With rigid-ion Morse (force field), we obtain for CaMnSi2O6 (R-3) (remark: without LO-TO splitting) a highest phonon wavenumber at q = 0 (without LO–TO splitting) of 919 1/cm. With PET-OMat-S (machine-learned potential), we obtain for the Hf-Pt compound Hf₂Pt₃ (No. 139) (remark: without LO-TO splitting) a highest phonon wavenumber at q = 0 (without LO–TO splitting) of 163 1/cm. Calculations on CsRbLa2O4 (P-6m2) with r2SCAN (remark: without LO-TO splitting) yield a highest phonon wavenumber at q = 0 (without LO–TO splitting) of 435 1/cm. With MEAM (force field), we obtain for B2 PdCu (Pm-3m) (-1.5% biaxial strain in the (111) plane) (remark: without LO-TO splitting) a highest phonon wavenumber at q = 0 (without LO–TO splitting) of 193 1/cm. Calculations on RbKAs2F8 (C2) with r2SCAN (remark: without LO-TO splitting) yield a highest phonon wavenumber at q = 0 (without LO–TO splitting) of 650 1/cm. Calculations on Ti3Ge5As (C2) with PET-MAD-S 1.6 (machine-learned potential) (remark: without LO-TO splitting) yield a highest phonon wavenumber at q = 0 (without LO–TO splitting) of 279 1/cm. In the lab, MgSiN2 (wurtzite-derived orthorhombic, Pna21) at ambient pressure shows a highest zone-centre phonon of 1026 cm⁻¹ (powder, Raman). With r2SCAN, we obtain for chalcopyrite magnesium silicon nitride (20 GPa) (remark: without LO-TO splitting) a highest phonon wavenumber at q = 0 (without LO–TO splitting) of 970 1/cm. In the lab, unstrained CuC2N3 (Cmcm) shows a highest zone-centre phonon of 2294 cm⁻¹ (powder, Raman and infrared spectroscopy). Calculations on CuC2N3 (Cmcm) (-1% biaxial strain in the (010) plane) with r2SCAN+D3(BJ) (remark: doubtful: it relaxed to a cell whose proportions differ from the given one's by over 8%; without LO-TO splitting) yield a highest phonon wavenumber at q = 0 (without LO–TO splitting) of 2403 1/cm. Calculations on NaLiCd2I6 (Cm) with r2SCAN (remark: without LO-TO splitting) yield a highest phonon wavenumber at q = 0 (without LO–TO splitting) of 191 1/cm. Calculations on Ta2MoSe4Te2 (P3m1) (-3.6% uniaxial strain along [11-20], other dimensions held) with rVV10 (remark: without LO-TO splitting) yield a highest phonon wavenumber at q = 0 (without LO–TO splitting) of 272 1/cm. With HSE06, we obtain for AlCNb₂ MAX phase (remark: without LO-TO splitting) a highest phonon wavenumber at q = 0 (without LO–TO splitting) of 661 1/cm. With HSE06+D3(BJ), we obtain for tungsten thiotetrachloride (WSCl₄) (No. 2) (remark: without LO-TO splitting) a highest phonon wavenumber at q = 0 (without LO–TO splitting) of 593 1/cm. Calculations on the Mn-Ni compound Mn₃Ni (No. 221) with PBEsol (remark: doubtful; without LO-TO splitting) yield a highest phonon wavenumber at q = 0 (without LO–TO splitting) of 266 1/cm. With r2SCAN+D3(BJ)-ATM, we obtain for BaClHS (No. 186) (remark: without LO-TO splitting) a highest phonon wavenumber at q = 0 (without LO–TO splitting) of 2712 1/cm. Calculations on TiNiCu (Cmcm) with EAM (force field) (remark: doubtful: it relaxed to a cell whose proportions differ from the given one's by over 8%; without LO-TO splitting) yield a highest phonon wavenumber at q = 0 (without LO–TO splitting) of 309 1/cm. Calculations on aluminum indium nitride (AlInN₂) (No. 115) (+3% strain applied along the [100] axis) with r2SCAN (remark: without LO-TO splitting) yield a highest phonon wavenumber at q = 0 (without LO–TO splitting) of 628 1/cm. Calculations on InLaTe2 (R3m) with PBEsol (remark: without LO-TO splitting) yield a highest phonon wavenumber at q = 0 (without LO–TO splitting) of 132 1/cm. As measured, PtSb2 (Pa-3) has a highest zone-centre phonon of 202 cm⁻¹ (single crystal, 295 K, far-infrared reflectivity). Calculations on geversite (platinum diantimonide) with r2SCAN (remark: without LO-TO splitting) yield a highest phonon wavenumber at q = 0 (without LO–TO splitting) of 200 1/cm. Calculations on AsIn₄N₂P (No. 160) with PBEsol (remark: without LO-TO splitting) yield a highest phonon wavenumber at q = 0 (without LO–TO splitting) of 508 1/cm. Experiment gives unstrained LiO (P63/mmc) a highest zone-centre phonon of 790 cm⁻¹ (powder, Raman). With PBEsol, we obtain for hexagonal lithium peroxide (No. 194) (+2% biaxial strain in (11-20), no Poisson relaxation) (remark: without LO-TO splitting) a highest phonon wavenumber at q = 0 (without LO–TO splitting) of 815 1/cm. With PBEsol, we obtain for BaCuZnAs2 (I-4m2) (remark: without LO-TO splitting) a highest phonon wavenumber at q = 0 (without LO–TO splitting) of 199 1/cm. Calculations on Cs2Na2ZrS3Se (P1) with r2SCAN (remark: without LO-TO splitting) yield a highest phonon wavenumber at q = 0 (without LO–TO splitting) of 383 1/cm. As measured, SrO (Fm-3m) has a highest zone-centre phonon of 224.2 cm⁻¹ (TO mode). With PBEsol, we obtain for zinc-blende SrO (F-43m) (remark: without LO-TO splitting) a highest phonon wavenumber at q = 0 (without LO–TO splitting) of 329 1/cm. Calculations on magnesium cadmium selenide (MgCdSe₂) (No. 160) with r2SCAN (remark: without LO-TO splitting) yield a highest phonon wavenumber at q = 0 (without LO–TO splitting) of 281 1/cm. With HSE06, we obtain for Rb2CdCl2Br2 (I4/mmm) (remark: without LO-TO splitting) a highest phonon wavenumber at q = 0 (without LO–TO splitting) of 219 1/cm. Calculations on Ge₂SSe₃ (No. 8) ((001) in-plane biaxial strain of -2.4%) with r2SCAN+D3(BJ) (remark: without LO-TO splitting) yield a highest phonon wavenumber at q = 0 (without LO–TO splitting) of 419 1/cm. Calculations on silver rhodium silicide (AgRh₂Si) (No. 123) with PBEsol (remark: without LO-TO splitting) yield a highest phonon wavenumber at q = 0 (without LO–TO splitting) of 373 1/cm. In experiments on MgTiO3 (R-3), the highest zone-centre phonon is 714 cm⁻¹ (powder, 293 K, Raman spectroscopy). Calculations on LiNbO3-type magnesium titanate with MACE-MPA-0 (machine-learned potential) (remark: without LO-TO splitting) yield a highest phonon wavenumber at q = 0 (without LO–TO splitting) of 787 1/cm. With HSE06, we obtain for the Zr-Zn-In compound ZrZnIn₂ (No. 123) (remark: without LO-TO splitting) a highest phonon wavenumber at q = 0 (without LO–TO splitting) of 207 1/cm. Calculations on the Ti-Cu-Zn-Cd compound TiCuZnCd (No. 47) with PBEsol (remark: without LO-TO splitting) yield a highest phonon wavenumber at q = 0 (without LO–TO splitting) of 261 1/cm. With PBEsol, we obtain for platinum palladium silicide (PtPdSi₄) (No. 123) (remark: without LO-TO splitting) a highest phonon wavenumber at q = 0 (without LO–TO splitting) of 387 1/cm. With LDA, we obtain for Ca4BiTe2Br (I4/mmm) (at 1.5 GPa) (remark: without LO-TO splitting) a highest phonon wavenumber at q = 0 (without LO–TO splitting) of 201 1/cm.